First-principles data

CuMnTeO6 in Pnn2, element: Li by r2SCAN+U => mean voltage of filling it with Li 3.58 V, capacity on filling it with Li 77 mAh/g
Al1 Co1 O3 in R3c, NM calculation by r2SCAN+U => energy of formation -2.29 eV per atom
Co1 Mn1 Mo1 O6 in P-42₁m by r2SCAN+rVV10 => energy of formation -1.86 eV per atom
H7 Mg1 Ti2 in R-3m by GGA-PBE => volume 6.8 Å³ per atom
Al1 Cd1 N3 Si1 in Cc by HSEsol => calculated least direct gap 4.25 eV, density 5.22 g/cm³
K2BaPo2 in P-3m1 by r2SCAN meta-GGA => energy of formation -1.36 eV per atom
Na2S2O8 in P-1 by r2SCAN meta-GGA => volume 12.8 Å³ per atom [observed: volume 12.66 Å³/atom (150 K, diffraction)]
Fe1 H7 K2 in Imm2, NM calculation by r2SCAN meta-GGA => energy of formation -0.05 eV per atom
Au2 Ti1 in Cmcm by r2SCAN meta-GGA => volume 16.8 Å³ per atom [observed: Au2 Ti1 (I4/mmm): volume 16.74 Å³/atom (diffraction)]
ThCr2Si2-type BaCo₂As₂ by HSE06 hybrid DFT => calculated band gap 0.00 eV [observed: band gap 0 eV (a metal, no gap)]
Rh1 Si1 Ti1 in P-62m by r2SCAN meta-GGA => energy of formation -1.00 eV per atom
Ag1 Cl4 Cs2 in Cmmm by HSE06 hybrid DFT => volume 34.1 Å³ per atom